DFT results

Pt$_{2}$KS$_{3}$ (R$\bar{3}$m, #166) / GW (G0W0 from PBEsol) / calculated band gap 1.99 eV
LiAc4HgGe2 (R-3m) / rev-vdW-DF2 / calculated band gap 0.00 eV
CuPt-ordered In$_{0.5}$Ga$_{0.5}$Sb, under uniaxial strain of +1% in the [0001] direction / PBE / calculated band gap 0.00 eV; vs measured: unstrained In0.5Ga0.5Sb (alloy, F-43m): band gap = 0.43 eV
GaY$_{7}$N$_{8}$ (P$\bar{6}$m2, #187) / HSE06 / calculated band gap 2.07 eV
CoTiBi$_{2}$O$_{6}$ (Fm$\bar{3}$m, #225) / LDA / calculated band gap 0.00 eV
Bi$_{2}$Ca$_{2}$Se$_{5}$ (P$\bar{3}$m1, #164) / r2SCAN+rVV10 / calculated band gap 1.10 eV
MgCl$_{2}$, two-dimensional structure / rSCAN / calculated band gap 7.00 eV
HfSSe (Cm) / HSE06 / calculated band gap 1.48 eV
ordered Al$_{1.5}$Ga$_{0.5}$O$_{3}$ (R$\bar{3}$, #148), (0001) plane strained biaxially by +2% / LAK / calculated band gap 5.53 eV; vs measured: Al1.5Ga0.5O3 (alloy, R-3c): band gap = 7.88 eV (film, XPS energy-loss onset)
Cd3HgTe4 (P-43m), at 2 GPa / PBE / calculated band gap 0.46 eV; vs measured: Cd0.75Hg0.25Te (alloy, F-43m): optical gap = 1.03 eV (film, electrodeposited, annealed at 300 C, optical absorption)
LiKTe (P4/nmm, #129), (001) plane strained biaxially by -1.5% / LDA / calculated band gap 2.58 eV
CdNiPt$_{2}$ (C2/m, #12), (010) plane strained biaxially by -0.5% / LDA / calculated band gap 0.00 eV
Al$_{6}$Ta$_{3}$Hf$_{3}$C$_{10}$ (P$\bar{3}$m1, #164), fixed Hf$_{3}$Zr$_{3}$Al$_{6}$C$_{10}$ cell / PBEsol / calculated band gap 0.00 eV
cubic perovskite TaLiO$_{3}$ / GW (G0W0 from PBE) / calculated band gap 3.51 eV; vs measured: TaLiO3 (R3c): band gap = 4.8 eV
ordered InP$_{0.2}$As$_{0.8}$ (I$\bar{4}$m2, #119) / HSE06 / calculated band gap 0.30 eV
Ruddlesden-Popper Sr2SnO4 (I4/mmm), +1.5% biaxial strain in the (001) plane, other dimensions held / HSE06@PBE / calculated band gap 3.89 eV; vs measured: unstrained Sr2SnO4 (Cmce): optical gap = 4.6 eV (roughly, at an unstated temperature, by optical absorption)
ReO3-type WO$_{3}$, (001) plane strained biaxially by +1% / GW (G0W0 from PBE) / calculated band gap 0.97 eV; vs measured: unstrained WO3 (monoclinic, P21/c): band gap = 2.8 eV
WHfEuKO$_{6}$ (F$\bar{4}$3m, #216) / PBEsol / calculated band gap 0.00 eV
TaLi$_{7}$O$_{6}$ (R3, #146), under uniaxial strain of +4.5% in the [0001] direction / HSE06@PBE / calculated band gap 6.48 eV
BC8 C / TPSS / calculated band gap 2.50 eV; vs measured: C (phase not stated): band gap = 5.48 eV (0 K, indirect)
ordered Zr$_{0.5}$Ti$_{0.5}$Si (Pmn2$_{1}$, #31), (001) plane strained biaxially by +1.2% / PBE / calculated band gap 0.00 eV
TiCoNiSi2 (I-4m2) / PW91 / calculated band gap 0.00 eV
ZrSSe (P3m1, #156) / PBE+D3(BJ) / calculated band gap 0.42 eV; vs measured: ZrSSe (P-3m1): band gap = 1.46 eV (single crystal, n-type, approximate)
Sc$_{2}$GeSnO$_{7}$ (Cm, #8) / r²SCAN / calculated band gap 4.21 eV